Computed values

LDA gives MnRuAs in P-62m, hexagonal (under an applied pressure of 3 GPa) a magnetic moment per atom of 1.24 μ_B/atom. Experiment gives MnRuAs (Fe2P type, P-62m) at ambient pressure a saturation moment per atom of 1.3 μB.
LDA predicts that NbBi in I4<sub>1</sub>md, tetragonal ((001) in-plane biaxial strain of +1.6%) (remark: without LO-TO splitting) has an ω<sub>max</sub>(Γ) of 206 cm⁻¹.
GW (G0W0 from PBE) predicts that MgZnO<sub>2</sub> in Pmn2<sub>1</sub>, orthorhombic has a calculated energy gap of 3.44 eV. Measurements on MgZnO2 (alloy, P63mc) find a band gap of 4.5 eV (film).
HSE03 gives LaSi<sub>2</sub>TaO<sub>8</sub> in I-4m2, tetragonal (under an applied pressure of 2.5 GPa) a calculated energy gap of 4.44 eV.